Computed values

Crystal, Symmetry, Case, Functional, Remark, Result, measured
PtNb4, R-3m, -, PET-OMat-S (machine-learned potential), -, Hill-averaged shear modulus G_H 59.21 GPa; VRH Young's modulus 160.7 GPa; elastic stiffness coefficient c11 263.1 GPa; elastic stiffness coefficient c12 160.2 GPa; elastic stiffness coefficient c13 137.2 GPa; elastic stiffness coefficient c33 290.5 GPa, -
Mg2CdPt3Zn2, Immm, -, PBEsol, without LO-TO splitting, highest optical phonon frequency at Γ 283 cm^-1, -
TiSeTe, P6_3mc, constrained to the ZrSeTe lattice, r2SCAN+D3(BJ), -, mean NN distance 2.670 Å; ⟨d⟩ from the Ti site to its 6 NNs 2.714 Å, -
RhLa, P2_1/m, -, BLYP, -, density of electronic states g(E) within roughly 0.4 eV on either side of the Fermi level 0.500 states/eV per atom, -
MnMg3Se4, P-42m, -, N12, doubtful, hole effective mass m_h* harmonically averaged over directions 1.354 m₀, -
AlRe6Ge, Pm-3, -, PBEsol, -, density of electronic states g(E) within roughly 0.2 eV on either side of the Fermi level 0.797 states/eV per atom; Hill-averaged shear modulus G_H 75.31 GPa; VRH Young's modulus 209.0 GPa; elastic stiffness coefficient c11 507.8 GPa; elastic stiffness coefficient c12 210.9 GPa; elastic stiffness coefficient c44 46.06 GPa, -
Al2GaInP4, P-42m, -, GFN1-xTB (tight binding), -, lowest zone-center optical phonon frequency (negative if imaginary) 70.57 cm^-1, -
V2W2CN3, Pm, -, BLYP, -, calculated bandgap energy 0.0 eV, -
TaLaBa2O6, C2/m, -, HSE06+BSE, doubtful, E_B of the lowest-lying direct exciton 0.772 eV; refractive index at 589 nm including excitonic effects 2.126, -
BeRb2Cs2AsP, R3m, -, r²SCAN, -, lowest zone-center optical phonon frequency (negative if imaginary) 32.89 cm^-1; mean high-frequency relative permittivity 4.354; n_∞ (orientational average) 2.087, -
IrFrF6, R-3, -, PBEsol, -, elastic stiffness coefficient c13 3.52 GPa; elastic stiffness coefficient c33 26.19 GPa; elastic stiffness coefficient c44 2.26 GPa; maximum local spin moment 0.994 μ_B; Poisson's ratio (Hill) 0.286; aggregate compressional wave velocity V_P 1.613 km/s, -
Au2Ni3AgIn2, C222, -, SevenNet-0 (machine-learned potential), -, formation energy 0.0 eV atom⁻¹, -
Hg2Cd2Se3S, C2, -, vdW-DF3-opt2, -, mean atomic volume 29 Å³/atom, -
Sc2Te3, P2_1/m, -, mTASK, doubtful, CBM effective mass 0.70 m₀, -
Ge7C, Amm2, (001) in-plane biaxial strain of -0.8%, HSE06, -, calculated bandgap energy 0.0 eV, -
ordered TaW0.5Mo0.5, Fm-3m, -, PBEsol, without LO-TO splitting, highest optical phonon frequency at Γ 223 cm^-1, -
Zr4N2SbS, P-6m2, -, PBEsol, -, elastic stiffness coefficient c44 126.0 GPa; Poisson's ratio (Hill) 0.287; aggregate compressional wave velocity V_P 6.295 km/s; v_t (polycrystal) 3.441 km/s; Θ_D (elastic) 456.0 K, -
Mo5Sc, C2/m, -, HSE06, -, density of electronic states g(E) within roughly 0.2 eV on either side of the Fermi level 0.546 states/eV per atom, -
AuCs3Br2, I4/mmm, -, PBEsol, -, CBM effective mass 0.47 m₀, -
AlIn2ScN4, Cmmm, -, LDA, -, Hill-averaged shear modulus G_H 123.7 GPa; VRH Young's modulus 311.6 GPa; Poisson's ratio (Hill) 0.260; aggregate compressional wave velocity V_P 7.520 km/s; v_t (polycrystal) 4.284 km/s, -
Al3GaAs2Sb2, P3m1, +1.12% shear deformation between [0001] and [11-20], HISS+SOC, -, calculated bandgap energy 0.5 eV, -
CdO, Fm-3m, -, HSE06, -, mean atomic volume 13 Å³/atom, volume = 12.94 Å³/atom (diffraction)
GaHgRhIr, F-43m, -, HSE06, -, elastic stiffness coefficient c44 40.76 GPa; Poisson's ratio (Hill) 0.404; aggregate compressional wave velocity V_P 4.122 km/s; v_t (polycrystal) 1.651 km/s; Θ_D (elastic) 224.4 K, -
CdCu2SiS2Se2, Fmm2, external pressure of 1 GPa, r²SCAN, -, mean atomic volume 20 Å³/atom, -